{"formula": "TaScCa2O6", "sg": "#225", "xc": "G0W0+BSE", "refractive index at 589 nm with excitons": 2.177}
{"formula": "SnHfO4", "sg": "#30", "xc": "HSE06+BSE", "refractive index at 589 nm with excitons": 2.088}
{"formula": "Al2Ga2ZnMgO8", "sg": "#44", "xc": "G0W0+BSE", "refractive index at 589 nm with excitons": 1.839}
{"formula": "PbSr7O8", "sg": "#225", "xc": "G0W0+BSE", "refractive index at 589 nm with excitons": 2.146}
{"formula": "SrBa2Si3O9", "sg": "#166", "xc": "HSE06+BSE", "refractive index at 589 nm with excitons": 1.967}
{"formula": "Ga3BN4", "sg": "#215", "xc": "HSE06+BSE", "refractive index at 589 nm with excitons": 2.387}
{"formula": "Sr4SiGeO8", "sg": "#65", "xc": "HSE06+BSE", "refractive index at 589 nm with excitons": 2.000}
{"formula": "Hf2In2O7", "sg": "#12", "xc": "HSE06+BSE", "refractive index at 589 nm with excitons": 2.034}
{"formula": "GaAl3Mg2O8", "sg": "#166", "xc": "G0W0+BSE", "refractive index at 589 nm with excitons": 1.762}
{"formula": "Ta2SbO7F", "sg": "#65", "xc": "HSE06+BSE", "refractive index at 589 nm with excitons": 2.200}
{"formula": "HP3-silicon disulfide", "xc": "HSE06+BSE", "refractive index at 589 nm with excitons": 2.514}
{"formula": "Al4ScN5", "sg": "#71", "xc": "HSE06+BSE", "refractive index at 589 nm with excitons": 2.397, "experimental value": "Al0.8Sc0.2N (wurtzite, P63mc): refractive index 2.124 (film, at 1550 nm, in the basal plane, prism coupling)"}
{"formula": "hexagonal diamond (carbon)", "xc": "HSE06+BSE", "refractive index at 589 nm with excitons": 2.430, "experimental value": "C (phase not stated): refractive index 2.42 (at 589 nm, 4-coordinate polymorph)"}